Crystal, Space group, Case, Functional, Remark, Result, experiment
FeMgO2, C2/m, -, DFT (PBEsol), not the ground state, formation energy -1.81 eV per atom, -
Na4CuPdF8, P-1, -1.2% biaxial strain in the (001) plane, r2SCAN+D3(BJ)-ATM, -, largest spin moment on one atom 0.765 μB, -
Mg2HfZrO6, P4/mmm, -, DFT-LDA, doubtful, hole mass (harmonic mean over directions) 1.606 m_e, -
SrAgAs, P63/mmc, -, PBE+D3(BJ), -, volume 24.2 Å³ per atom, volume = 24.55 Å³/atom (diffraction)
TiZrO4, Cmmm, -, r2SCAN meta-GGA, doubtful: it includes the strain energy of another functional's geometry, formation energy -3.50 eV per atom, "TiZrO4 (alloy, Pbcn): formation enthalpy = -3.496 eV/atom (298.15 K, oxide-melt solution calorimetry)"
Pt2Al3, P-3m1, at 16 GPa, DFT (PBE), -, "density of states within about 0.2 eV of the Fermi level 0.165 states/eV per atom; Drude plasma energy (mean over directions) 5.609 eV; Drude plasma energy (in the basal plane) 6.122 eV; Drude plasma energy (along c) 4.406 eV; resistivity times mean free path, ρλ (mean over directions) 16.37 10⁻¹⁶ Ω m²; resistivity times mean free path, ρλ (in the basal plane) 13.72 10⁻¹⁶ Ω m²", -
fcc cobalt metal, -, -, DFT (PBE), -, density of states at the Fermi level 1.240 states/eV per atom; mean Fermi velocity 3.709 10⁵ m/s; spin polarisation near the Fermi level -74.63 %; shear modulus (Hill average) 101.9 GPa; Young's modulus (Hill average) 263.4 GPa; elastic constant C11 293.3 GPa, "Young's modulus = 199.7 GPa (β (fcc), 298 K), C11 = 225 GPa (298 K); Co (P63/mmc): shear modulus = 80 GPa (298 K)"
Zn7Cu3, C2, -, PET-OMat-S (machine-learned potential), -, shear modulus (Hill average) 44.45 GPa; Young's modulus (Hill average) 116.0 GPa, -
Sr2LuIn, Fm-3m, -, DFT (PBEsol), -, volume 33.8 Å³ per atom, -
GeBi2Te4, R-3m, at 4.5 GPa, HSE06 hybrid DFT, -, calculated smallest direct gap 0.581 eV, GeBi2Te4 (R-3m) at ambient pressure: band gap = 0.18 eV
6H-SiC, P63mc, -1.6% biaxial strain in the (0001) plane, PBE+D3(BJ), -, calculated smallest direct gap 3.102 eV, "unstrained SiC (3C, F-43m): smallest direct gap = 6.0 eV (298 K)"
ReTe2, Pa-3, -, LAK, -, density of states within about 0.4 eV of the Fermi level 0.297 states/eV per atom; spin polarisation near the Fermi level -79.77 %; largest spin moment on one atom 1.113 μB, -